Calculated properties

[r²SCAN] Si4CGe3 (space group I-42m), (100) surface, 7.9 Å film (remark: doubtful: the gap is so narrow that the bands may be crossed or inverted): calculated band gap = 0.0 eV
[LDA] CsZnTlF4 (cesium zinc thallium fluoride) (space group Fmm2): calculated band gap = 4.1 eV
[HSE03] Co2PtNi2 intermetallic (space group I4/mmm), (110) slab, 7.3 Å slab: calculated band gap = 0.0 eV
[HSE] FePt5 intermetallic (space group P-62m), (10-10) slab, 12.4 Å slab: calculated band gap = 0.0 eV
[PBEsol+DMFT] Co3Zn intermetallic (space group P-6m2), (11-20) slab, 3.8 Å slab: calculated band gap = 0.0 eV
[rMS-RPBEl] FeRh4Si2 (iron rhodium silicide) (space group R-3m), (10-11) slab, 3.5 Å slab: calculated band gap = 0.0 eV
[r²SCAN] SrNiF6 (strontium nickel fluoride) (space group R-3m), (11-20) slab, 10.7 Å slab: calculated band gap = 1.7 eV
[HISS] InGaAs2 (indium gallium arsenide) (space group P-4m2), (100) slab, 6.2 Å slab: calculated band gap = 1.0 eV [expt.: bulk Ga0.5In0.5As (alloy, F-43m): band gap = 0.75 eV]
[r²SCAN] Nb4Mn4Ni4Al3Ga (space group P-43m): calculated band gap = 0.0 eV
[HSE12s] A-type Pu2O3 (remark: doubtful): calculated band gap = 0.0 eV
[HISS+SOC] Sr2ZnO2I2 (space group I4/mmm), nanosheet, layer number N = 1: calculated band gap = 3.9 eV
[LDA] K2CdSnS4 (space group C2): calculated band gap = 1.8 eV [expt.: K2CdSnS4 (monoclinic): band gap = 2.2 eV]
[r2SCAN0] Ir4Sb3AsTe4 (space group P1): calculated band gap = 2.1 eV
[HISS] Te2As2S (space group P-1), nanosheet, layer number N = 1: calculated band gap = 0.8 eV
[r2SCAN+rVV10+SOC] BaPtGa intermetallic (space group P2_13), (001) slab, 13.6 Å slab: calculated band gap = 0.0 eV
[HISS+SOC] BaGa3 intermetallic (space group P6_3/mmc), (10-11) slab, 14.5 Å slab: calculated band gap = 0.0 eV
[HSE] SrCa5O6 (strontium calcium oxide) (space group C2/m), (010) slab, 10.3 Å slab: calculated band gap = 3.3 eV
[HSE] CrMo2CN2 (space group P-6m2), (11-20) slab, 4.2 Å slab: calculated band gap = 0.0 eV
[HSEsol] CrAl4 intermetallic, slab model of the (101) surface, ~12 Å thick ({215} of the parent tetragonal lattice): calculated band gap = 0.0 eV
[HSE] Sc5FeZn4 intermetallic (space group P4/mmm), (110) slab, 4.6 Å slab: calculated band gap = 0.0 eV
[LAK] Ba2Mg6Ge3 (barium magnesium germanide) (space group P-62m): calculated band gap = 0.0 eV
[HSE] GeSbTe3 (space group P2_1/m), nanosheet, 2-layer: calculated band gap = 0.0 eV
[r²SCAN] OsSbTe (space group P21/c): calculated band gap = 1.0 eV
[HSE] CoCuSn4 intermetallic (space group P4/mmm), (101) slab, 3.6 Å slab: calculated band gap = 0.0 eV
[HISS] Sr2FeNbO6 (space group P21/c), (010) surface, 11.1 Å film (remark: not the ground state): calculated band gap = 3.7 eV [expt.: bulk Sr2FeNbO6 (cubic double perovskite, Fm-3m): band gap = 2.06 eV]
[r²SCAN] Ta2AlC MAX phase (space group P63/mmc), (11-20) surface, 7.7 Å film: calculated band gap = 0.0 eV [expt.: bulk Ta2AlC (211 MAX phase, P63/mmc): band gap = 0 eV (a metal, no gap)]
[GGA-PBEsol] Sr2Mg2Zn3AuGa4 (space group Cm): calculated band gap = 0.0 eV
[HSEsol] Hf2Co2In intermetallic (space group P4/mbm): calculated band gap = 0.0 eV
[optB88-vdW] Pd4Cu3In2 intermetallic (space group C2/m), (010) slab, 6.0 Å slab: calculated band gap = 0.0 eV
[HSE] ZnSnO3 (zinc tin oxide) (space group Pnc2), (010) slab, 15.6 Å slab: calculated band gap = 2.5 eV [expt.: bulk ZnSnO3 (R-3): band gap = 3.7 eV (powder, optical absorption)]
[GGA-PBEsol] WNbCr2C3 (tungsten niobium chromium carbide) (space group Cm): calculated band gap = 0.0 eV
[optPBE-vdW] ZrPt2Si2 (zirconium platinum silicide) (space group P4/nmm), (100) slab, 5.8 Å slab: calculated band gap = 0.0 eV